Calculated properties

| compound | symmetry | system | theory | remark | result | experiment |
|---|---|---|---|---|---|---|
| rutile TiO2 | P42/mnm | (100) surface, 11.5 Å film | r2SCAN | - | EA 5.6 eV | TiO2 (rutile, P42/mnm): electron affinity 3.9 eV (approximate) |
| ScZnAlO<sub>4</sub> | R3m, no. 160 | - | LDA | - | electron band mass 0.71 m0 | - |
| SnBiSbTe<sub>4</sub> | C2/m, no. 12 | two-dimensional crystal, 1L | HSE06@PBE | - | calculated energy gap 1.0 eV | - |
| CuNbO<sub>3</sub> | R-3c, no. 167 | (11-20) slab, 10.3 Å thick | rev-vdW-DF2 | doubtful: it includes the strain energy of another functional's geometry | surface energy 0.9 J/m2 | - |
| ordered Ge<sub>0.5</sub>Sn<sub>0.5</sub>O<sub>2</sub> | Cmmm, no. 65 | (0 1 0) slab, 13.3 Å thick | PBE | - | E<sub>vac</sub> − E<sub>VBM</sub> 7.4 eV | - |
| TaW<sub>3</sub>Se<sub>8</sub> | Pmm2, no. 25 | substitutional bismuth impurity at the selenium site (BiSe) (site 2 of 4), 12.5% Bi doping | PBEsol | - | density of states within about 0.4 eV of the Fermi energy 0.257 states/eV per atom | - |
| TlAlSSe | R3m | (11-20) surface, 3.7 Å film | LDA | - | calculated lowest direct bandgap 1.587 eV | - |
| elemental lithium (Li) | Fm-3m, no. 225 | - | r2SCAN | - | density of states within about 0.4 eV of the Fermi energy 0.460 states/eV per atom; directionally averaged bare plasma frequency 6.899 eV; direction-averaged ρλ 9.594 10⁻¹⁶ Ω m² | Li (Im-3m): plasma energy 6.4 eV (by fitting optical data) |
| ordered Cd<sub>0.5</sub>Zn<sub>0.5</sub>O | Pmm2, no. 25 | substitutional indium impurity at the cadmium site (InCd), 25% In-doped, at a (100) biaxial strain of +1% (ordered structure's axes) | PBE | - | a-axis lattice constant 3.388 Å; b 3.458 Å; lattice parameter c 5.018 Å; mean dopant–neighbour distance over the 4 closest atoms 2.148 Å; atomic volume change ΔΩ/Ω<sub>0</sub> 0.585 % | - |
| GaAlO<sub>3</sub> | R-3, no. 148 | (10-11) slab, 12.1 Å thick | PBEsol | - | surface energy 1.9 J/m2 | - |
| ordered GaP<sub>0.2</sub>As<sub>0.8</sub> | Cm, no. 8 | substitutional indium impurity at the gallium site (InGa) (site 3 of 5), 1 out of 15 | r2SCAN | - | substitution energy 0.3 eV | - |
| Pb3SSeTe | Imm2 | (010) surface, 9.5 Å film | PBE | - | surface energy 0.2 J/m2 | - |
| rock-salt nickelous oxide | - | - | PBE | not the ground state | density of states within about 0.4 eV of the Fermi energy 0.733 states/eV per atom; electron spin polarization in an energy window around E<sub>F</sub> -15.46 %; largest atomic spin magnetic moment 1.248 μ_B | ordered moment 1.9 μB (for Ni) |
| HfSSe | Cm, no. 8 | two-dimensional crystal, 2 monolayers | PBEsol | - | calculated lowest direct bandgap 0.896 eV | - |
| CoAgAs<sub>4</sub> | P2<sub>1</sub>/c, no. 14 | neutral silver monovacancy (VAg), 24-atom supercell | PBEsol | - | density of states within about 0.4 eV of the Fermi energy 0.383 states/eV per atom | - |
| ZrP<sub>2</sub>S<sub>6</sub> | P4<sub>2</sub>/m, no. 84 | - | PET-OMAD-S (machine-learned potential) | - | formation enthalpy -0.7 eV per atom | - |
| β-indium(II) selenide | - | neutral indium monovacancy (VIn), In-rich limit, 32-atom supercell | PBE | doubtful: it includes the strain energy of another functional's geometry | defect formation enthalpy ΔH<sub>f</sub> 2.2 eV | - |
| In3Al2As5 | Imm2 | (100) surface, 4.2 Å film | PBE+D3 | - | EA 3.5 eV | - |
| Na2ClBr | R-3m | (11-20) surface, 11.9 Å film | LDA | - | calculated energy gap 3.9 eV | - |
| GeSiCSn | Pm | - | r2SCAN | - | a-axis lattice constant 6.510 Å; b 3.691 Å; lattice parameter c 9.141 Å; lattice angle β of the conventional cell 90.30 deg | - |
| elemental silicon (Si) | Ia-3, no. 206 | substitutional boron (BSi), 1 out of 32 | SCAN | - | calculated highest occupied to lowest unoccupied eigenvalue gap 0.000 eV | - |
| Ge<sub>3</sub>BrI<sub>5</sub> | P3m1, no. 156 | - | HSEsol | - | calculated maximum gap around the Fermi energy 2.266 eV; calculated highest occupied to lowest unoccupied eigenvalue gap 2.266 eV | - |
| InGa<sub>4</sub>P<sub>3</sub>As<sub>2</sub> | R3m, no. 160 | (11-20) slab, 8.0 Å thick | PBE | - | average distance from each atom to its closest neighbor 2.412 Å; film thickness measured between the outermost atomic centers 7.260 Å; minimum nearest-neighbour distance 2.349 Å | - |
| FeCoPtNi | Pmm2, no. 25 | - | PET-OMat-S (machine-learned potential) | - | formation enthalpy -0.1 eV per atom | - |
| ordered Sn<sub>0.5</sub>Si<sub>0.5</sub>O<sub>2</sub> | P2, no. 3 | - | LDA | - | calculated maximum gap around the Fermi energy 2.049 eV; calculated highest occupied to lowest unoccupied eigenvalue gap 2.049 eV | - |
| SrCaH4 | Pmn21 | (100) surface, 9.3 Å film | optB88-vdW | doubtful: it includes the strain energy of another functional's geometry | surface energy 0.7 J/m2 | - |
| ScSbSe2Te | R3m | neutral Te-on-Se antisite (next to 6 Sb), 30-atom cell | PBE+D3(BJ) | - | mean radial shift ⟨Δr⟩ of the defect's first neighbours (negative if inward) 0.086 Å; largest host-atom relaxation distance 0.090 Å | - |
| ordered Mg<sub>0.75</sub>Zn<sub>0.25</sub>O | Pm-3m, no. 221 | neutral zinc monovacancy (VZn), 32-atom supercell | HSE06 | - | calculated maximum gap around the Fermi energy 3.740 eV; calculated highest occupied to lowest unoccupied eigenvalue gap 0.000 eV; largest atomic spin magnetic moment 0.166 μ_B | - |
| HfPtSe<sub>2</sub>Te<sub>2</sub> | P3m1, no. 156 | neutral platinum monovacancy (VPt), 24-atom supercell, referenced to the pure elements | r2SCAN+D3(BJ) | - | defect formation enthalpy ΔH<sub>f</sub> 3.5 eV | - |
| Ta2O5 | Pmmn | (010) surface, 19.5 Å film | HSE06@PBE | - | E<sub>vac</sub> − E<sub>VBM</sub> 6.8 eV | - |
| SnC<sub>3</sub>Si<sub>8</sub> | Cm, no. 8 | - | PET-OMAD-S (machine-learned potential) | - | longitudinal wave speed c<sub>L</sub> in a polycrystal 8.187 km s⁻¹; transverse elastic wave velocity in the polycrystal 4.781 km s⁻¹; Debye temperature from elastic constants 634.2 K | - |
| TaAl | R-3m | - | PET-OMat-S (machine-learned potential) | - | volume per atom 17 Å³ per atom | - |